First-principles data

## homoepitaxial Ag(100) film grown at 0.5 ML/s, 260 K and −2% strain
PBE barriers and bonds in kinetic Monte Carlo results
log10 of the number of islands per cm²: 12.71
bare area fraction of the seed at θ = 1 ML: 15.6 %

## germanium diiodide in R-3
r2SCAN+D4 results
total magnetic moment per atom: 0.00 Bohr magnetons per atom

## L12 Hf3Al
DFT (PBE) results
V/N: 20.4 Å³/atom

## fluorite-type yttrium dihydride
r2SCAN+rVV10 results
V/N: 11.6 Å³/atom
lab value: volume 11.71 Å³/atom (diffraction)

## (0001)-oriented NaHf4P5 surface in P6_3/mmc
DFT (r2SCAN) results
work function Φ: 1.81 eV

## InGaS3 in P-3m1
hybrid DFT (HSE06) results
calculated E_g (direct): 1.67 eV
lab value: InGaS3 (P61): band gap 2.73 eV (imaging spectroscopic ellipsometry)

## Ca6AlSbO2 in P4/mmm
DFT (r2SCAN) results
formation energy per atom: -1.70 eV atom⁻¹

## ReRh2Ir in Cmcm
DFT (r2SCAN) results
formation energy per atom: -0.12 eV atom⁻¹

## beta-gallia in C2/m
hybrid DFT (HSE06) results
calculated VBM–CBM gap: 4.24 eV
lab value: band gap 4.85 eV (β, approximate)

## lithium oxychloride in R-3m
DFT (r2SCAN) results
formation energy per atom: -1.88 eV atom⁻¹

## PrAlO3 in R-3c
DFT (r2SCAN) results
remark: 4f levels left out
calculated E_g (direct): 4.58 eV

## (001)-oriented KHf4Os3Au2 surface in P4/mmm, another cut
DFT (r2SCAN) results
specific surface energy: 0.87 J/m2

## (010)-oriented YNiGa2 surface in Cmcm
PET-MAD results
transition-state energy for NH3 dissociation (MLIP energies and geometries): -0.15 eV
MLIP molecular adsorption energy of NH3 (MLIP-relaxed structures): -1.07 eV
machine-learned force field (MLFF) energy of side-by-side NH3 dissociation products at MLFF-optimized geometries: -1.31 eV

## 2M-tungsten disulphide
hybrid DFT (HSE06) results
calculated VBM–CBM gap: 0.00 eV
lab value: WS2 (2H): band gap 1.4 eV (indirect, bulk)

## MoB2P4 in P63/mmc, (10-11) surface
DFT (r2SCAN) results
specific surface energy: 1.79 J/m2

## C incorporated in Si(001) at ε = +2% under Bi exposure with Δμ(Bi) = −0.48 eV
r2SCAN results
surface energy γ: 0.936 J/m2
clearing threshold in Δμ: -1.05 eV
mean surface stress τ: -0.623 N/m
distance to the nearest boundary in the phase diagram: 0.38 eV
segregation energy (E_segr): -0.00572 eV